DFT results

Compound  Symmetry  System  Theory  Remark  Result  lab value
zinc beryllium telluride (ZnBeTe2)  I-42d  temperature: 300  r2SCAN+rVV10  -  κL,c(300 K) from DFT (r2SCAN) + phonon BTE 15.89 W/(m·K); gain in phonon thermal conductivity at room temperature on removing isotope scattering (r2SCAN with a dispersion correction) 6.0 %  -
(Se2S2)(SO3F)2  P-1  -  HSE06+D3  -  magnetic moment per atom 0.0 μB/atom  -
SiTe  R3m  -  r2SCAN+rVV10  -  ΔHf 0.2 eV/atom  -
intermetallic Ca2Cu9Au  Imm2  -  r2SCAN  -  theoretical band gap 0.0 eV  -
SrSbSe2F  Pca21  -  r2SCAN+rVV10  -  K0 28 GPa  -
tungsten molybdenum selenide (WMoSe4)  P-6m2  (10-15) slab  r2SCAN+rVV10  may be polar  surface energy σ 1.3 J/m^2  -
GaAlO3  Pnma  -  r2SCAN  -  rigidity modulus 97 GPa; modulus of elasticity 249 GPa  -
TiFe4Co4ZnGa2  I-4m2  -  r2SCAN  -  maximum magnetic moment on an individual atom 2.88 μ_B; saturation magnetization 1.14 T; magnitude of the spin polarisation of the Fermi-level density of states 30 %; FM stabilisation energy against the most favourable competing order 6 meV per magnetic atom  -
lithium holmium sulfide (LiHoS2)  R-3m  carriers: electrons  a thermal average over PBEsol's bands (fitted to HSE06's)  -  electron conductivity effective mass (HSE06) 0.443 m0  -
SmNi2Si2  I4/mmm  -  PBEsol  -  average volume per atom 15 Å^3/atom  volume = 15.30 Å³/atom (diffraction)
RuOs2GaAlSi3  P-1  -  r2SCAN  -  rigidity modulus 121 GPa; modulus of elasticity 306 GPa  -
yttrium tantalum rhenium boride (Y2TaReB8)  Pmc21  -  r2SCAN  -  average volume per atom 11 Å^3/atom  -
Hg2GeTe4  Pc  -  r2SCAN  -  ε∞ (r2SCAN) 12.39  -
CuPdSe2Cl  Pnma  temperature: 600, bands: hse06, carriers: electrons, doping: 19  AMSET without the carriers' screening of phonons (r2SCAN's bands fitted to HSE06's, with spin-orbit coupling)  -  AMSET-calculated electron mobility μe at 600 K 18 cm²/(V s); AMSET-calculated n-type mobility at 600 K along the axis with the second-highest mobility 19 cm²/(V s); polar optical phonon (POP) fraction of intrinsic electron scattering at 600 K 68 %; electron POP scattering rate at 600 K (undoped crystal) 65.9 per ps; μn from AMSET at 600 K and 10¹⁹ electrons/cm³ 14 cm²/(V s); σ (AMSET, ne = 10¹⁹ cm⁻³, T = 600 K) 23 S/cm  -
neodymium nitride (NdN)  P63/mmc  -  r2SCAN  -  density 6.60 g/cc  NdN (cubic, Fm-3m): density = 7.69 g/cm³ (theoretical density)
potassium lutetium oxide (KLuO2)  R-3m  (10-14) slab  r2SCAN  -  ionization energy 3.8 eV  -
HfSi2O6  C2  -  r2SCAN  without LO-TO splitting  ω_max(Γ) 1091 1/cm  -
strontium tantalum oxide (SrTa4O11)  P6322  (11-20) slab  r2SCAN  -  ionization energy 7.1 eV  -
niobium tungsten silicide (Nb4WSi3)  I4/mcm  (321) slab  r2SCAN  -  surface energy σ 2.5 J/m^2  -
Hf3Ti2SiO12  I41/a  -  r2SCAN  -  magnetic moment per atom 0.0 μB/atom  -
MgIrSbS3  P21  -  DD-r2SCANH with spin-orbit coupling  -  DD-r²SCANH direct–fundamental gap difference Eg,dir − Eg 0.00 eV  -
SbSe  Cmce  temperature: 600, bands: hse06, carriers: electrons, doping: 19  strained cells' levels (r2SCAN, without spin-orbit coupling)  -  conduction-band deformation potential 3.7 eV  -
indium aluminum arsenide (InAl3As4)  P-43m  -  r2SCAN  -  ΔHf -0.6 eV/atom  -
sulvanite Cu3VS4  P-43m  (111) surface  r2SCAN+rVV10  may be polar  surface energy σ 0.8 J/m^2  -
thorium tin sulfide (Th3Sn2S3)  I4/mmm  -  Meep, on r2SCAN+rVV10  -  dense-line contrast of the mask 96.0 %; mask-induced best-focus difference between two pitches 5.5 nm  -
scandium aluminum nitride (ScAl3N4)  Pmn21  -  PBEsol  -  ΔHf -1.5 eV/atom  -
rubidium scandium telluride (Rb3ScTe3)  C2/m  -  r2SCAN  -  ΔHf -1.4 eV/atom  -
intermetallic ScHgPb  F-43m  -  r2SCAN  -  ΔHf -0.1 eV/atom  -
RbZn2Sb2  P-3m1  -  r2SCAN  -  density 5.14 g/cc; energy above the convex hull of competing phases 52 meV/atom; cohesive energy of the solid 2.05 eV/atom; N(EF) 0.40 per eV per atom  -
(120)-oriented intermetallic Fe9Sn surface  P4/m  -  r2SCAN  -  WF 3.9 eV  -
Ti2Co2SnSe  P-4m2  -  HSE06  -  theoretical band gap 1.3 eV  -
(001)-oriented LiAl2PS2 surface  I-4m2  -  r2SCAN  -  ionization energy 4.2 eV  -